{"compound": "YCo2SiP", "space_group": "I4mm", "system": "Ni substituting for Co, 1 in 10", "method": "DFT (PBEsol)", "D(E) averaged from about 0.4 eV below to about 0.4 eV above EF [states/eV per atom]": 0.646, "spin polarization P close to the Fermi level [%]": 9.24, "net μ_spin per cell [μ_B]": 3.678, "maximum spin magnetic moment on a single atom [μ_B]": 0.430}
{"compound": "Ti3Pd3Ge2Si", "space_group": "P-62m", "method": "HSE06 hybrid DFT", "remark": "doubtful: it includes the strain energy of another functional's geometry", "E_f [eV/atom]": -0.84}
{"compound": "Sc3Te4", "space_group": "P-1", "system": "P dopant on a Te site (4-fold site), site fraction 1/20", "method": "DFT (PBEsol)", "D(E) averaged from about 0.4 eV below to about 0.4 eV above EF [states/eV per atom]": 0.431}
{"compound": "Mg2YPd4Al", "space_group": "R-3m", "system": "(11-20)-oriented surface, film 11.3 angstroms in thickness", "method": "optB88-vdW", "workfunction [eV]": 4.03}
{"compound": "high-pressure orthorhombic FeP4", "system": "(010)-oriented surface, film 10.1 angstroms in thickness", "method": "HISS", "electron affinity (EA) [eV]": 3.53}
{"compound": "ordered Hf0.5Ti0.5NbO4", "space_group": "C2", "method": "vdW-DF-C09", "D(E) averaged from about 0.4 eV below to about 0.4 eV above EF [states/eV per atom]": 0.549, "maximum spin magnetic moment on a single atom [μ_B]": 0.643}
{"compound": "Mn2ZnC", "space_group": "R-3m", "method": "PET-OMat-S (machine-learned potential)", "E_f [eV/atom]": -0.10}
{"compound": "Ba3Sc2Bi4", "space_group": "C2/m", "system": "(010)-oriented surface, film 9.9 angstroms in thickness", "method": "r2SCAN meta-GGA", "surface energy γ [J/m2]": 0.65}
{"compound": "Sc5CuZn4", "space_group": "P4/mmm", "method": "r2SCAN meta-GGA", "a [Å]": 3.307, "lattice constant c [Å]": 16.62, "density [g/cm3]": 5.025, "avg. NN distance rNN [Å]": 2.858, "shortest interatomic contact [Å]": 2.821}
{"compound": "MgNbCo2", "space_group": "Fm-3m", "system": "(110) surface, 10.6 Å film", "method": "r2SCAN+rVV10", "D(E) averaged from about 0.2 eV below to about 0.2 eV above EF [states/eV per atom]": 0.625, "spin polarization P close to the Fermi level [%]": 24.13, "maximum spin magnetic moment on a single atom [μ_B]": 1.339}
{"compound": "Ag2HgGeS2Se2", "space_group": "C2", "system": "Al dopant on a Hg site, site fraction 1/4", "method": "DFT (PBEsol)", "remark": "doubtful", "net μ_spin per cell [μ_B]": 0.221, "maximum spin magnetic moment on a single atom [μ_B]": 0.017}
{"compound": "Mg4PtSi2", "space_group": "R-3m", "system": "(11-20) surface, 11.0 Å film", "method": "HISS", "D(E) averaged from about 0.2 eV below to about 0.2 eV above EF [states/eV per atom]": 0.360}
{"compound": "Cs2TiClBr5", "space_group": "I4mm", "system": "(100)-oriented surface, film 14.9 angstroms in thickness", "method": "DFT (PBEsol)", "ionization potential (IP) [eV]": 6.34}
{"compound": "Mg3S2Se", "space_group": "Immm", "system": "(100)-oriented surface, film 9.3 angstroms in thickness", "method": "r2SCAN meta-GGA", "surface energy γ [J/m2]": 0.98}
{"compound": "ordered Hf0.5Zr0.5STe", "space_group": "P2/m", "system": "atomically thin sheet, 1-layer slab", "method": "r2SCAN+D3(BJ)", "E_f [eV/atom]": -1.34}
{"compound": "Hf2NbC3", "space_group": "I4/mmm", "system": "(001)-oriented surface, film 20.4 angstroms in thickness", "method": "PET-OMAD-S (machine-learned potential)", "surface energy γ [J/m2]": 1.81}
{"compound": "Mn3GaN", "space_group": "R-3m", "method": "r2SCAN meta-GGA", "D(E) averaged from about 0.4 eV below to about 0.4 eV above EF [states/eV per atom]": 0.586, "spin polarization P close to the Fermi level [%]": -30.29, "maximum spin magnetic moment on a single atom [μ_B]": 3.301, "measured": "Mn3GaN (cubic, Pm-3m): ordered moment = 2.34 μB (for Mn, 4.2 K)"}
{"compound": "YPdZn4", "space_group": "F-43m", "system": "Hf dopant on an Y site, site fraction 1/4", "method": "HSE06 hybrid DFT", "remark": "doubtful: the cells may differ in a second way, such as a distortion that only some of them made, so their differences needn't come from the stated change", "substitutional energy [eV]": 1.13}
{"compound": "fergusonite CeNbO4", "system": "(010)-oriented surface, film 16.8 angstroms in thickness", "method": "DFT (PBEsol)", "D(E) averaged from about 0.2 eV below to about 0.2 eV above EF [states/eV per atom]": 1.320, "spin polarization P close to the Fermi level [%]": 97.16, "maximum spin magnetic moment on a single atom [μ_B]": 0.871}
{"compound": "RhCu8", "space_group": "I4/mmm", "method": "r2SCAN meta-GGA", "atomic volume [Å³/atom]": 11.7}
{"compound": "AgInGa2", "space_group": "P4/mmm", "system": "neutral In-on-Ag antisite, 32-atom host supercell, chemical potentials taken from the elemental phases", "method": "r2SCAN+D3(BJ)", "formation energy [eV]": 0.08}
{"compound": "V2NAs", "space_group": "P63/mmc", "method": "PET-OMat-S (machine-learned potential)", "atomic volume [Å³/atom]": 11.8}
{"compound": "YScAl2N4", "space_group": "R3m", "system": "Sr dopant on an Y site, site fraction 1/4", "method": "HSE06 hybrid DFT", "calculated widest DOS gap near the Fermi level EF [eV]": 1.205, "calculated occupied-unoccupied gap [eV]": 0.000}
{"compound": "Pd6AgSb", "space_group": "P4/mmm", "method": "r2SCAN+rVV10", "D(E) averaged from about 0.4 eV below to about 0.4 eV above EF [states/eV per atom]": 0.735}
{"compound": "MnCo5", "space_group": "P4/mmm", "method": "DFT (PBEsol)", "remark": "doubtful", "atomic volume [Å³/atom]": 10.3}
{"compound": "Ruddlesden–Popper Sr3Ti2O7", "space_group": "I4/mmm", "method": "HSE06 hybrid DFT", "calculated widest DOS gap near the Fermi level EF [eV]": 3.435, "calculated occupied-unoccupied gap [eV]": 3.435, "measured": "band gap = 3.14 eV (powder, UV-visible diffuse reflectance)"}
{"compound": "TiMo2RuN4", "space_group": "P-3m1", "method": "r2SCAN meta-GGA", "E_f [eV/atom]": -0.56}
{"compound": "Ca2Ni3CuSi2", "space_group": "P3m1", "system": "neutral Si-on-Cu antisite, 32-atom cell, from the pure elements", "method": "r2SCAN meta-GGA", "remark": "doubtful", "formation energy [eV]": -0.43}
{"compound": "YMnPdSi2", "space_group": "I-4m2", "system": "(100)-oriented surface, film 4.0 angstroms in thickness", "method": "HSE06 hybrid DFT", "net spin moment [μB per atom]": 0.89}
{"compound": "SrHI", "space_group": "P4/nmm", "system": "atomically thin sheet, 2L", "method": "rVV10", "cleaving energy [J/m2]": 0.33}
{"compound": "ZnTiO3", "space_group": "P-1", "system": "(110)-oriented surface, film 11.7 angstroms in thickness", "method": "DFT-LDA", "calculated direct gap Eg,dir [eV]": 2.928, "measured": "bulk ZnTiO3 (R-3): band gap = 3.06 eV"}
{"compound": "Ti2CrCN2", "space_group": "Immm", "system": "(010)-oriented surface, film 8.3 angstroms in thickness", "method": "r2SCAN+rVV10", "net spin moment [μB per atom]": 0.45}